Calculated properties

BiAl(BO3)2 [R-3, No. 148]
functional: HSE06
computed E_gap: 5.64 eV

α-Ga2O3 [R-3c]
functional: HSE06
HSE06 Fermi surface complexity factor for electrons: 1
HSE06 electron effective mass along the lightest direction: 0.26 m_0
m_e* (HSE06, heaviest direction): 0.27 m_0
assured Fermi surface complexity factor for electrons from HSE06: 1
assured HSE06 electron DOS effective mass: 0.26 m_0
smallest vertical energy difference, up to 5 eV, between the electron band and the next band near the conduction band edge in HSE06: 4.02 eV

YCu2ScTe4 [P2/m, No. 10]
functional: HSE06
computed smallest direct gap: 1.16 eV
computed band gap with SOC: 0.51 eV

PbCu2HgSeS3 [Cm, No. 8]
functional: r2SCAN
ρ: 6.43 g cm⁻³
E_compound − E_competing phases: 95 meV/atom
cohesive energy: 3.08 eV atom⁻¹
DOS at E_F: 0.23 per eV per atom

CuTa2O6 [P42/mnm]
functional: r2SCAN
ρ: 8.47 g cm⁻³
E_compound − E_competing phases: 43 meV/atom
cohesive energy: 6.63 eV atom⁻¹

La2AgSi3 [Fmmm, No. 69], P in dilute solid solution
functional: r2SCAN
enthalpy of dissolution per P atom: -1.35 eV
enthalpy of dissolution per P atom at saturation: 1.14 eV
lattice volume change per dissolved phosphorus atom: -3.6 Å3
heat of solution at saturation minus that from the element: 2.49 eV

V2W4Mo3 [I4/mmm, No. 139]
functional: r2SCAN
formation energy: -0.08 eV atom⁻¹

CuCrP2Se6 [C2, No. 5]
functional: r2SCAN
interlayer slip barrier per unit area: 0.62 meV/Å²
energy barrier for interlayer sliding at the more resistant gap if two exist: 0.62 meV/Å²

Fe5Co2 [R-3m, No. 166]
functional: OFR2
volume: 11.2 Å^3/atom

Ca2PrPd3 [Cmmm, No. 65]
functional: RPBE
remark: relaxed again to a volume 9% larger than its try's
E_ads of CO (RPBE): -0.77 eV

SiSe [Cmc2_1, No. 36]
functional: r2SCAN
volume: 25.6 Å^3/atom

monoclinic AlNbO4
functional: G0W0 with spin-orbit coupling
computed E_gap: 5.93 eV

YZrSn [P4/nmm, No. 129]
functional: r2SCAN+rVV10
magnetic moment per atom: 0.00 Bohr magnetons per atom

ordered Hf0.5Ti0.5N [R-3m, No. 166]
functional: r2SCAN
elongation of the Wulff shape: 1
flatness of the Wulff polyhedron: 1.01
percentage area of the main crystallographic form in the equilibrium habit: 100 %
weighted surface energy γ̄ (Wulff shape): 1.557 J/m^2
formation energy ΔE_f for a 5 nm crystallite: -1.736 eV atom⁻¹
equilibrium crystal shape (ECS) sphericity Ψ: 0.81

Sr3Rh(CN)3 [P6_3/m, No. 176]
functional: HSE06
computed E_gap: 1.44 eV

La3Pd4Ga4(114) surface [Immm, No. 71]
functional: r2SCAN
workfunction: 3.64 eV

TaRu4Zn3 [P4/mmm, No. 123], nonmagnetic calculation
functional: r2SCAN
shear elastic modulus: 89.3 GPa
modulus of elasticity: 237 GPa

Cu2Ga2TeSe3 [C2]
functional: the study of doping limits (r2SCAN+rVV10, against HSE06's band edges)
n-type Fermi-level limit below E_C: 0.59 eV
Fermi-level limit for hole doping, measured upward from the top of the valence band: -0.22 eV
max(n-type doping limit below CBM, p-type doping limit above VBM): 0.59 eV

LaGaTeO6 [P-31c, No. 163]
functional: HSE06
computed E_gap: 5.33 eV

RuSi4P4 [P1, No. 1]
functional: HSE06
magnetic moment per atom: 0.00 Bohr magnetons per atom

Sn2P2S6 [R-3]
functional: vdW-DF-cx
volume: 23.7 Å^3/atom
observed: Sn2P2S6 (P21/c): volume = 22.66 Å³/atom (diffraction)

WAg8Ge7Si8P24 [Cm, No. 8]
functional: r2SCAN
formation energy: -0.06 eV atom⁻¹

Ti2Fe3Ir [P6_3/mmc, No. 194]
functional: r2SCAN
maximum local magnetic moment: 2.57 μ_B
magnetisation μ_0M: 0.75 T
modulus of the electron spin polarization P(E_F): 35 %

Tl2MoO4 [C2], neutral O vacancy
functional: r2SCAN+rVV10
change in total supercell magnetisation on introducing a vacancy: 0.00 μ_B

Sc3ZrO [Pm-3m, No. 221], nonmagnetic calculation
functional: r2SCAN+rVV10
ρ: 4.39 g cm⁻³
cohesive energy: 5.48 eV atom⁻¹
DOS at E_F: 1.296 per eV per atom

Ga2SnTe [I-42d], (110) surface
functional: the study of adsorption in HSE06 (starting from r2SCAN's structures)
energy of adsorption of CO from the Heyd–Scuseria–Ernzerhof (HSE06) functional: -0.19 eV

ordered ZnSn0.5Ge0.5N2 [Pc, No. 7]
functional: r2SCAN+rVV10
formation energy: -0.26 eV atom⁻¹

ZrB [Cmcm], (010) surface
functional: r2SCAN
r2SCAN E_ads(NH3, molecular): -1.00 eV

Na4Ni5O10 [P-1], (120) surface
functional: r2SCAN+U
surface energy γ: 0.69 J/m^2

ScNbC2 [R-3m, No. 166]
functional: r2SCAN, from the Fermi surface
average plasma frequency: 3.48 eV

Ca2Pd6Sb(001) surface [C2/m, No. 12]
functional: r2SCAN
workfunction: 3.89 eV

MgZn2Te2S(100) surface [Imm2, No. 44]
functional: r2SCAN+rVV10
ionization potential (IP): 5.76 eV